Simulation summary

With PET-MAD-S 1.6+D3(BJ) (machine-learned potential), we obtain for Al4PAs2Sb (Pmm2, orthorhombic) a volume of 23.4 Å³/atom.
Calculations on a sheet of PtTe2 with PBE (remark: doubtful) yield an electron effective mass of 0.21 m_e.
With GW (G0W0 from PBE), we obtain for WMoS4 (P-6m2) (+1.2% uniaxial strain along [11-20]) a computed band gap of 1.13 eV. As measured, unstrained WMoS4 (alloy, P63/mmc) has a band gap of 1.4 eV (photoluminescence at ambient conditions).
With r²SCANh, we obtain for ZnGeTi2O6 (R3) a computed smallest direct gap of 2.862 eV.
With PET-OMat-S (machine-learned potential), we obtain for PdAuIn8 (C222, orthorhombic) a shear modulus (Hill average) of 7.17 GPa and a Young's modulus (Hill average) of 20.44 GPa.
With PBE, we obtain for GaAlO3 (R-3) (-1.5% biaxial strain in the (0001) plane) a lattice constant a of 4.858 Å, a lattice constant c of 13.53 Å, a density of 5.214 g/cm³, a mean distance to the nearest neighbour of 1.882 Å, a shortest distance from O to its first shell of neighbours of 1.873 Å and a longest distance from O to its first shell of neighbours of 2.119 Å.
With PBE, we obtain for NaSrP (P-62m, hexagonal) (+1% biaxial strain in the (0001) plane) a strain normal to the (0001) plane of -0.454 %.
With r²SCAN+D3(BJ), we obtain for Ga2AlBP4 (Pmm2, orthorhombic) (remark: doubtful) a hole mass (harmonic mean over directions) of 1.061 m_e.
With PBEsol, we obtain for CeAlSn (I41md, tetragonal) (-2.4% biaxial strain in the (001) plane, other dimensions held) a magnetic moment of 0.32 μB/atom.
With PBEsol, we obtain for rhombohedral Sb (+1.5% biaxial strain in the (11-20) plane) (remark: doubtful: the k-mesh, or the interpolation on it, may be too coarse) a density of states within about 0.2 eV of the Fermi level of 0.075 states/eV per atom.
Calculations on GeSi5N8 (R-3m, rhombohedral) with PBEsol yield a lattice constant a of 5.528 Å, a lattice constant c of 13.61 Å, a density of 4.498 g/cm³, a mean distance to the nearest neighbour of 1.817 Å, a shortest distance from N to its first shell of neighbours of 1.778 Å and a longest distance from N to its first shell of neighbours of 1.952 Å.
With r²SCAN+rVV10, we obtain for W3MoSe7Te (Cm) (remark: doubtful: it includes the strain energy of another functional's geometry) a formation energy of -0.56 eV/atom.
Calculations on Ru2FeNi (C2/m, monoclinic) with MACE-MPA-0 (machine-learned potential) yield a lowest optical phonon at the zone centre (negative if imaginary) of 99.20 cm⁻¹.
Calculations on ZrN (Fm-3m, cubic) (at 9 GPa) with PET-OMat-S (machine-learned potential) (remark: without LO-TO splitting) yield a highest zone-center phonon of 493 cm-1.
Calculations on Ag2CuIn (P4/mmm, tetragonal) with vdW-DF-C09 yield a volume of 16.8 Å³/atom.
Calculations on Zr3SiO8 (Immm, orthorhombic) with revPBE yield a computed band gap of 2.40 eV.
Calculations on Fe2PtMn9 (P4/mmm, tetragonal) (+3% uniaxial strain along [100]) with SevenNet-0 (machine-learned potential) yield an energy relative to the unstrained cell of 1.392 meV/atom and a uniaxial stress, positive in tension of 1.358 GPa.
With HSE03, we obtain for a nanosheet of SnYSbTe4 (on the lattice of SnBiSbTe4) (remark: doubtful) an electron affinity of 5.46 eV.
With WC, we obtain for TaNbP2 (Pmmn) (remark: doubtful: it includes the strain energy of another functional's geometry) a formation energy of -0.65 eV/atom.
With PBEsol, we obtain for D022 TiAl3 (I4/mmm, tetragonal) (+3% biaxial strain in the (001) plane) a lattice constant a of 3.935 Å, a lattice constant c of 8.442 Å, a density of 3.272 g/cm³, a mean distance to the nearest neighbour of 2.783 Å, a shortest distance from Al to its first shell of neighbours of 2.783 Å and a longest distance from Al to its first shell of neighbours of 2.886 Å. Experiment gives unstrained TiAl3 (D0_22, I4/mmm) a = 3.844, c = 8.596 Å. Experiment gives unstrained TiAl3 (I4/mmm) a density of 3.4 g/cm³.
Calculations on NiZnSb (F-43m) (+1.5% uniaxial strain along [111]) with PBEsol yield a lattice constant a of 5.858 Å, a density of 8.125 g/cm³, a mean distance to the nearest neighbour of 2.531 Å, a shortest distance from Ni to its first shell of neighbours of 2.531 Å, a longest distance from Ni to its first shell of neighbours of 2.555 Å and a mean transverse strain of -0.500 %.
With MEAM (force field), we obtain for MnFe3Ni4 (I4/mmm, tetragonal) (+0.5% uniaxial strain along [001]) an energy relative to the unstrained cell of 0.164 meV/atom and a uniaxial stress, positive in tension of 0.910 GPa.
Calculations on HfZrGe2O8 (I-4) (-0.75% biaxial strain in the (001) plane) with PBE yield a volume of 10.6 Å³/atom.
Calculations on HfTiO4 (P2/c, monoclinic) (+1.6% biaxial strain in the (001) plane) with HSE06 yield a computed smallest direct gap of 4.711 eV.
Calculations on FeO2 (Fd-3m) with PBE yield a density of states within about 0.4 eV of the Fermi level of 0.691 states/eV per atom, a spin polarisation near the Fermi level of -99.52 % and a largest spin moment on one atom of 1.802 μB.
With PBEsol, we obtain for YAlO3 (Imma, orthorhombic) (-1.5% uniaxial strain along [100]) an electron effective mass of 0.79 m_e.
With PBE+D3(BJ), we obtain for MgSnZn2O4 (C2/m, monoclinic) (remark: doubtful) a hole mass (harmonic mean over directions) of 1.130 m_e.
Calculations on La2SO6 (C2/c, monoclinic) (+0.8% biaxial strain in the (010) plane) with PBE yield a longest distance from O to its first shell of neighbours of 2.442 Å and a strain normal to the (010) plane of -0.788 %.
Calculations on Hf2ZrTiO8 (Pmm2, orthorhombic) (at 4.5 GPa) with MACE-MPA-0 (machine-learned potential) yield a volume of 10.9 Å³/atom.
Calculations on LaPt3B (P6/mmm, hexagonal) with PET-OMat-S (machine-learned potential) yield an elastic constant C44 of 24.87 GPa, a Poisson's ratio (Hill average) of 0.264, a longitudinal speed of sound in a polycrystal of 3.156 km/s, a transverse speed of sound in a polycrystal of 1.788 km/s and an elastic Debye temperature of 227.3 K.
Calculations on CdHgSe2 (P-4m2, tetragonal) (-4.5% biaxial strain in the (001) plane) with LDA yield a volume of 27.6 Å³/atom.
With PBEsol, we obtain for Au2CdInSn (P-6m2, hexagonal) a lattice constant a of 4.408 Å, a lattice constant c of 13.38 Å, a density of 10.91 g/cm³ and a mean distance to the nearest neighbour of 2.790 Å.